{"formula": "C54 TiGe2", "sg": "Fddd", "case": "(100) surface, 5.1 Å film", "xc": "RPBE", "work function [eV]": 4.5}
{"formula": "nickel monosulfide", "sg": "Fm-3m, no. 225", "xc": "DFT-PBE", "volume [Å³/atom]": 13, "measured": "NiS (R3m): volume = 14.02 Å³/atom (diffraction)"}